Calculated properties

When NaLaZr2O6 in P4/mmm is calculated with MACE-MPA-0 (machine-learned potential), the shear modulus (Hill average) is 69.28 GPa, the Young's modulus (Hill average) is 182.5 GPa, the elastic constant C11 is 295.8 GPa, the elastic constant C12 is 82.23 GPa, the elastic constant C13 is 105.8 GPa and the elastic constant C33 is 322.4 GPa.
We ran GGA-PBEsol on a sheet of SnPtSe2S2 and found that its lattice constant a is 3.665 Å, its lattice constant b is 6.325 Å, its mean distance to the nearest neighbour is 2.462 Å, its height between the outermost atoms is 3.108 Å, its shortest distance from Pt to its first shell of neighbours is 2.394 Å and its longest distance from Pt to its first shell of neighbours is 2.513 Å.
When GdInGa2O6 in Cm, monoclinic is calculated with MACE-MPA-0 (machine-learned potential), the shear modulus (Hill average) is 45.65 GPa, the Young's modulus (Hill average) is 120.4 GPa, the Poisson's ratio (Hill average) is 0.318, the longitudinal speed of sound in a polycrystal is 5.140 km/s, the transverse speed of sound in a polycrystal is 2.654 km/s and the elastic Debye temperature is 376.2 K.
When Rb2AgPO4 in P2_1/m, monoclinic (at 6 gigapascals) is calculated with GGA-PBEsol, the lattice constant a is 5.555 Å, the lattice constant b is 5.530 Å, the lattice constant c is 7.700 Å, the density is 5.251 g/cm³, the mean distance to the nearest neighbour is 1.921 Å and the shortest distance from P to its first shell of neighbours is 1.540 Å.
When TlPbI3 in Pm-3m is calculated with GGA-PBEsol, the energy of formation is -0.6 eV/atom.
When Cs2PtC2 in P-3m1 is calculated with GGA-PBE, the volume is 30 Å³/atom. As measured, it has a volume of 28.71 Å³/atom (diffraction).
When Ta2S5 in Pbam is calculated with GGA-PBEsol (remark: doubtful), the hole mass (harmonic mean over directions) is 0.964 m_e.
We ran PET-MAD-S 1.6 (machine-learned potential) on TaNb3N4 in P-6m2 (remark: without LO-TO splitting) and found that its top optical phonon is 668 cm-1.
We ran PET-MAD-S 1.6 (machine-learned potential) on IrCoNiSi6 in I4mm (-1.5% biaxial strain in the (001) plane) and found that its energy relative to the unstrained cell is 3.210 meV/atom and its mean in-plane stress, positive in tension is -2.479 GPa.
We ran GFN1-xTB (tight binding) on Sn2Ge3Si3 in Cm, monoclinic (-2.4% uniaxial strain parallel to [100]) and found that its volume is 25 Å³/atom.
When InAlN2 in P-6m2, hexagonal is calculated with DFT-LDA, the hole mass (harmonic mean over directions) is 0.574 m_e.
When Sc4YAlN6 in C2, monoclinic is calculated with HSE03, the theoretical band gap is 1.1 eV.
When Pt2Pd2Si3Ge in Pm, monoclinic is calculated with GGA-PBE, the energy of formation is -0.6 eV/atom.
We ran SevenNet-0 (machine-learned potential) on ScYO3 in R3c, rhombohedral and found that its energy of formation is -3.6 eV/atom.
When hafnium(IV) silicate (HfSiO4) in Pc, monoclinic is calculated with GGA-PBE, the energy of formation is -3.0 eV/atom. In the lab, HfSiO4 (hafnon (zircon structure), I41/amd) shows a formation enthalpy of -2050.6 kJ/mol (298 K, drop solution calorimetry).
When ZrHf2SSe5 in P3m1, trigonal (+1% uniaxial strain parallel to [0001]) is calculated with GW (G₀W₀@PBE), the theoretical band gap is 1.0 eV.
When Cs3KAg2Sb2 in Pm, monoclinic is calculated with GGA-PBE, the mean electron mass is 0.27 m_e.
When GaF3 in R-3c (on the lattice of AlF3) is calculated with HSE06@PBE, the theoretical smallest direct gap is 7.268 eV. Experimentally, unstrained GaF3 (R-3c) has a band gap of 9.8 eV.
When SnSiGe2 in R3m, rhombohedral (-0.5% biaxial strain parallel to (10-10)) is calculated with GGA-PBEsol, the volume is 25 Å³/atom.
When TaSbO5 in Pm, monoclinic (-1.6% biaxial strain parallel to (100)) is calculated with DFT-LDA, the mean electron mass is 0.49 m_e.
We ran GGA-PBEsol on a 2D sheet of NbMoS3Se (in-plane ε_xx = ε_yy = -0.5%) and found that its mean distance to the nearest neighbour is 2.428 Å, its height between the outermost atoms is 3.272 Å, its shortest distance from Mo to its first shell of neighbours is 2.397 Å and its longest distance from Mo to its first shell of neighbours is 2.537 Å.
We ran GGA-PBEsol on A15 Mo3Os in Pm-3n, cubic (+1.2% biaxial strain parallel to (001)) and found that its lowest optical phonon at the zone centre (negative if imaginary) is 87.33 cm⁻¹.
When CdIn2Se2Te2 in Ama2, orthorhombic is calculated with DFT-LDA (remark: doubtful: it includes the strain energy of another functional's geometry), the energy relative to the C2 order is 16.54 meV/atom.
When ilmenite cadmium metastannate is calculated with GGA-PBEsol, the theoretical band gap is 0.9 eV. Experimentally, CdSnO3 (R-3) has a band gap of 3.07 eV (ilmenite).
When B2NSb in P3m1, trigonal (+1% biaxial strain parallel to (0001)) is calculated with SevenNet-0 (machine-learned potential) (remark: doubtful: it relaxed to a cell whose proportions differ from the given one's by over 8%), the energy relative to the unstrained cell is 1.987 meV/atom and the mean in-plane stress, positive in tension is 2.782 GPa.
We ran rev-vdW-DF2 on GaB2N2P in Cm, monoclinic (at 10 gigapascals) (remark: doubtful) and found that its hole mass (harmonic mean over directions) is 0.488 m_e.
We ran PBE+U on CdMnFe4O8 in F-43m, cubic and found that its energy of formation is -1.7 eV/atom.
We ran GGA-PBEsol on CaMgAsI in Pmm2, orthorhombic (+1% biaxial strain parallel to (001)) and found that its energy relative to the unstrained cell is 0.598 meV/atom and its mean in-plane stress, positive in tension is 0.273 GPa.
When Pb4SSe3 in Pmm2, orthorhombic is calculated with rev-vdW-DF2, the volume is 29 Å³/atom.
We ran DFT-LDA on a 2D sheet of indium(II) selenide (InSe) (in-plane ε_xx = ε_yy = +0.75%) and found that its ionization energy is 6.0 eV.
When MgCd2ZnS4 in P3m1, trigonal is calculated with DFT-LDA, the energy of formation is -0.9 eV/atom.
We ran PBE+D3(BJ) on W4S3Se5 in Cm, monoclinic (-1.5% uniaxial strain parallel to [010]) and found that its theoretical smallest direct gap is 1.225 eV.